{"formula": "HfTiSi2O8", "sg": "Cmmm", "case": "2 + 2 superlattice", "xc": "AM05", "volume [Å³ per atom]": 9.6}
{"formula": "Ga3Al3As2Sb4", "sg": "#6", "case": "m/n superlattice, m = 1, n = 1", "xc": "PBE+D3", "volume [Å³ per atom]": 27.6}
{"formula": "Ti2MoWSe8", "sg": "P-6m2", "case": "1 + 1 superlattice", "xc": "GFN1-xTB (tight binding)", "remark": "doubtful: it relaxed to a cell whose proportions differ from the given one's by over 8%", "volume [Å³ per atom]": 19.2}
{"formula": "Ga3InAs2Sb2", "sg": "#6", "xc": "GGA-PBEsol", "volume [Å³ per atom]": 26.9}
{"formula": "CdZn3SeSTe2", "sg": "P3m1", "case": "1 + 1 superlattice", "xc": "PET-OMat-S+D3(BJ) (machine-learned potential)", "volume [Å³ per atom]": 26.0}
{"formula": "Pt", "xc": "EAM (force field)", "volume [Å³ per atom]": 15.7, "expt.": "volume = 15.08 Å³/atom (diffraction)"}
{"formula": "In4N2SbAs", "sg": "Pmm2", "case": "1 + 1 superlattice", "xc": "optB88-vdW", "volume [Å³ per atom]": 23.8}
{"formula": "ZnCdMg2Se2S2", "sg": "#8", "case": "m/n superlattice, m = 4, n = 4", "xc": "GGA-PBEsol", "volume [Å³ per atom]": 19.0}
{"formula": "B2 MgLi", "sg": "#221", "xc": "GGA-PBE", "volume [Å³ per atom]": 20.2}
{"formula": "hafnium titanium nitride (HfTiN)", "sg": "#65", "case": "m/n superlattice, m = 1, n = 1", "xc": "SevenNet-l3i5 (machine-learned potential)", "volume [Å³ per atom]": 14.0}
{"formula": "AlGaScBP4", "sg": "#6", "case": "m/n superlattice, m = 1, n = 1", "xc": "GGA-PBE", "volume [Å³ per atom]": 19.2}
{"formula": "Nb2VTaAs2P2", "sg": "#31", "case": "m/n superlattice, m = 2, n = 2", "xc": "PET-OMAD-S (machine-learned potential)", "volume [Å³ per atom]": 15.7}